Computed values

1. GaNaAs [C2/m], strained +1.12% in shear between [001] and [010]: HSE06 (remark: without LO-TO splitting) highest zone-center phonon frequency 266 cm⁻¹
2. V$_{3}$NbCo$_{4}$ [I4/mmm]: SevenNet-0 (machine-learned potential) (remark: without LO-TO splitting) highest zone-center phonon frequency 234 cm⁻¹
3. Ga$_{2}$CuAuSe$_{4}$ [I-4]: SevenNet-l3i5 (machine-learned potential) (remark: without LO-TO splitting) highest zone-center phonon frequency 215 cm⁻¹
4. Cu$_{4}$Ti$_{3}$ [I4/mmm], +0.5% strain applied along the [001] axis: PBEsol (remark: without LO-TO splitting) highest zone-center phonon frequency 321 cm⁻¹
5. MoWTiSi$_{6}$ [Fmm2]: PET-MAD-S 1.6 (machine-learned potential) (remark: without LO-TO splitting) highest zone-center phonon frequency 407 cm⁻¹
6. Pb$_{2}$CGe [P6$_{3}$mc]: N12 (remark: without LO-TO splitting) highest zone-center phonon frequency 437 cm⁻¹
7. Cd$_{5}$SSe$_{3}$Te [R3m], under 2 GPa pressure: r2SCAN (remark: without LO-TO splitting) highest zone-center phonon frequency 287 cm⁻¹
8. hexagonal boron nitride: rVV10 (remark: without LO-TO splitting) highest zone-center phonon frequency 1321 cm⁻¹ [measured: highest zone-centre phonon 1370 cm⁻¹ (hexagonal, Lorentz oscillator parameters from literature infrared data)]
9. W$_{4}$Ta [R-3m], under biaxial strain of +2% in the (11-20) plane: r2SCAN (remark: without LO-TO splitting) highest zone-center phonon frequency 202 cm⁻¹
10. AlCuPt$_{2}$ [P4mm]: PBEsol (remark: without LO-TO splitting) highest zone-center phonon frequency 307 cm⁻¹
11. chalcopyrite cadmium germanium arsenide: r2SCAN (remark: without LO-TO splitting) highest zone-center phonon frequency 262 cm⁻¹ [measured: highest zone-centre phonon 274 cm⁻¹ (at room temperature, by Raman scattering, on a slice of an ingot)]
12. Al$_{6}$GaBN$_{8}$ [F-43m], under 1.5 GPa pressure: PBEsol (remark: without LO-TO splitting) highest zone-center phonon frequency 777 cm⁻¹
13. CuAuCaSi$_{2}$ [I-4m2]: PBEsol (remark: without LO-TO splitting) highest zone-center phonon frequency 443 cm⁻¹
14. Al$_{2}$NiMo [Fm-3m], under biaxial strain of +2% in the (001) plane: AM05 (remark: without LO-TO splitting) highest zone-center phonon frequency 330 cm⁻¹
15. InCa$_{2}$KBr$_{6}$ [R3]: r2SCAN (remark: without LO-TO splitting) highest zone-center phonon frequency 200 cm⁻¹
16. ZrIr2Cu [P4/mmm]: PET-OMat-S (machine-learned potential) (remark: without LO-TO splitting) highest zone-center phonon frequency 211 cm⁻¹